DFT results

| compound | space group | system | theory | remark | result | experiment |
|---|---|---|---|---|---|---|
| TeBr3 | Cm, monoclinic | - | r2SCAN+D3(BJ) | - | calculated direct band gap 2.307 eV | - |
| AlSeCl | Pmmn, orthorhombic | under 0.5 GPa pressure | HSE06+D3 | - | calculated direct band gap 2.299 eV | - |
| YLuCd2P2O2 | P2/m | - | DFT (PBEsol) | - | calculated direct band gap 0.687 eV | - |
| LaInS2 | R-3m | +3% biaxial strain in the (0001) plane | hybrid DFT (HSE06) | - | calculated direct band gap 2.478 eV; harmonic average of the effective mass of holes over crystal directions 0.346 m_0; strain energy 12.45 meV atom⁻¹; ⟨σ∥⟩ (tension positive) 2.203 GPa | - |
| triclinic magnesium pyrovanadate | - | +0.5% strain applied along the [010] axis | HISS | doubtful: the cell isn't fully relaxed | calculated direct band gap 5.397 eV; harmonic average of the effective mass of holes over crystal directions 3.039 m_0; strain energy 0.152 meV atom⁻¹; applied uniaxial stress (σ > 0 for tension) 0.734 GPa | - |
| Mg8SeTe7 | Fmm2 | +0.75% biaxial strain in the (100) plane | hybrid DFT (HSE06) | - | calculated direct band gap 3.059 eV; harmonic average of the effective mass of holes over crystal directions 0.701 m_0; strain energy 0.724 meV atom⁻¹; ⟨σ∥⟩ (tension positive) 0.483 GPa | - |
| GeMg3O4 | R-3m | - | mBJ | - | calculated direct band gap 2.774 eV | - |
| SnTiO3 | I4/m, tetragonal | - | HSEsol | - | calculated direct band gap 2.209 eV | - |
| hexaiodobenzene (C6I6) | - | - | HSE06+D3 | - | calculated direct band gap 2.153 eV | - |
| GeSi7 | Cm, monoclinic | (010) in-plane biaxial strain of -1.6% | HSE06@PBE | - | calculated direct band gap 1.455 eV | - |
| zinc-blende BeS | F-43m | -1% biaxial strain in the (001) plane | RS-DDH | - | calculated direct band gap 7.087 eV | - |
| R-Nb2O5 | C2/m | +1% biaxial strain in the (010) plane | TASK | - | calculated direct band gap 3.921 eV | unstrained Nb2O5 (orthorhombic T-phase, Pbam): band gap 3.42 eV (powder, UV-vis spectroscopy) |
| Y2MoO6 | Aea2, orthorhombic | in the Bi2MoO6 lattice | hybrid DFT (HSE06) | - | calculated direct band gap 4.190 eV | - |
| MgAl2PbO6 | R3, rhombohedral | in the MgAl2GeO6 lattice | hybrid DFT (HSE06) | - | calculated direct band gap 3.465 eV | - |
| BaSe | P63/mmc | - | DFT (PBEsol) | - | calculated direct band gap 2.355 eV | BaSe (NaCl type, Fm-3m): smallest direct gap 3.66 eV (single crystal, 2 K, direct gap at X point) |
| orpiment (arsenic trisulfide) | - | +2% (010) biaxial strain, out-of-plane dimension fixed | r2SCAN0 | - | calculated direct band gap 3.910 eV | unstrained As2S3 (phase not stated): smallest direct gap 2.9 eV (single crystal, optical absorption and reflectivity) |
| Ca6SO2Br6 | P-31m, trigonal | in the Ca6SO2Cl6 lattice | DD-RSH-CAM | - | calculated direct band gap 6.045 eV | - |
| Be3Zn2CdSe3Te3 | Cm, monoclinic | - | HSE12s | - | calculated direct band gap 1.841 eV | - |
| InAl3P4 | Amm2, orthorhombic | (100) in-plane biaxial strain of +2% | DFT (PBEsol) | - | calculated direct band gap 1.220 eV | - |
| cubic barium titanate | Pm-3m, cubic | under 12 GPa pressure | B3LYP | - | calculated direct band gap 3.712 eV | BaTiO3 (Pm-3m) at ambient pressure: band gap 3.41 eV (thermal gap from high-temperature equilibrium conductivity (above 600 C), conductivity minimum vs PO2) |
| ScSb3Se4Te2 | - | sheet, +3% uniaxial strain in its plane, at right angles to a shortest lattice vector | hybrid DFT (HSE06) | - | calculated direct band gap 1.717 eV | - |
| ZnSe (zinc selenide) | P42/mnm, tetragonal | - | vdW-DF3-opt2 | - | calculated direct band gap 1.204 eV | ZnSe (F-43m): band gap 2.8 eV (0 K) |
| Na2UF8 | I4/mmm, tetragonal | (001) in-plane biaxial strain of +3.6% | hybrid DFT (HSE06) | - | calculated direct band gap 4.889 eV; harmonic average of the effective mass of holes over crystal directions 4.894 m_0; strain energy 3.916 meV atom⁻¹; ⟨σ∥⟩ (tension positive) 1.053 GPa | - |
| C2H3AgClN | P21/m, monoclinic | - | HSE06+D3(BJ) | - | calculated direct band gap 4.385 eV; median of the optical transition energies 9.886 eV | - |